First-principles data

| Compound | Symmetry | Case | expt. | Theory | Remark | Electron work function [eV] |
|---|---|---|---|---|---|---|
| rock-salt YN (110) surface | Fm-3m, No. 225 | 15.6 Å thick layer | - | vdW-DF-C09 | - | 2.5 |
| RuO2 (001) surface | P4_2/mnm, No. 136 | 6.2 Å thick layer | RuO2 (P42/mnm): work function = 4.9 eV | DFT-PBEsol | - | 4.5 |
| TiNbSi4 (110) surface | F222, No. 22 | 6.2 Å thick layer | - | DFT-PBEsol | - | 4.2 |
| HfZrS2Te2 | - | v(Te)⁰ (next to 1 Hf and 2 Zr) in a sheet, supercell of 36 atoms | - | DFT-PBE | doubtful | 4.6 |
| theta-TaN (11-20) surface | - | 8.8 Å thick layer | TaN (phase not stated): work function = 4.3 eV (film, approximate, gate metal) | rev-vdW-DF2 | - | 4.7 |
| TiSnS2Se2 | P2/m, No. 10 | 2D form, 1 ML | - | PBE+D3(BJ) | - | 5.8 |
| CuPt (110) surface | P4/mmm, No. 123 | 7.8 Å thick layer | - | DFT-PBE | - | 5.2 |
| ordered Zr0.5Ti0.5Si2 (010) surface | Pmmn, No. 59 | 7.2 Å thick layer | - | PBE+rVV10L | - | 4.5 |
| RhAl3 (111) surface | Pm-3m, No. 221 | 11.1 Å thick layer | - | DFT-PBEsol | - | 4.4 |
| NaCuAs (11-20) surface | P6_3/mmc, No. 194 | 4.1 Å thick layer | - | DFT-PBE | - | 4.6 |
| HfTaN2 (11-20) surface | P-6m2, No. 187 | 7.5 Å thick layer | - | DFT-PBE | - | 4.1 |
| hcp Re | P63/mmc | (11-20) surface, 5.5 Å film | work function = 5.08 eV (single crystal, (11-20) face, clean surface, field emission) | DFT-PBE | - | 4.6 |
| Nb (110) surface | - | 9.3 Å thick layer | work function = 4.63 eV ((110) face) | DFT-PBEsol | - | 4.2 |
| TiW2CN2 (11-20) surface | P-6m2, No. 187 | 5.7 Å thick layer | - | DFT-r2SCAN | - | 4.4 |
| Ni2Cu3 (001) surface | C2/m, No. 12 | 4.0 Å thick layer | - | r²SCAN+rVV10 | - | 4.7 |
| Co | - | (111)-cut slab, thickness ≈ 8 Å | - | AM05 | - | 4.9 |
| S phase (MgCuAl2) | - | (001) facet, 14.2 Å thick layer | - | PW91 | - | 4.3 |
| PdIn2 (010) surface | I4/mmm, No. 139 | 7.3 Å thick layer | - | optB88-vdW | - | 4.3 |
| gamma-P3N5 (100) surface | - | 3.9 Å thick layer | - | DFT-PBEsol | - | 5.0 |
| Th2S3-type Ti2O3 | Pnma | (001) surface, 8.1 Å film | Ti2O3 (R-3c): work function = 3.9 eV (single crystal, (10-12) face, UHV cleaved) | DFT-PBEsol | - | 3.5 |
| AlCu | - | (100) film, about 11 Å thick, with Ti for the outermost Al | - | DFT-PBEsol | - | 4.1 |
| In2CO (11-20) surface | R3m, No. 160 | 9.2 Å thick layer | - | DFT-PBEsol | doubtful | 4.7 |
| Sn2PbSi (010) surface | P2_1/m, No. 11 | 4.4 Å thick layer | - | DFT (LDA) | - | 4.4 |
| CoAuSi2 (010) surface | Pmc2_1, No. 26 | 12.0 Å thick layer | - | DFT-PBE | - | 4.3 |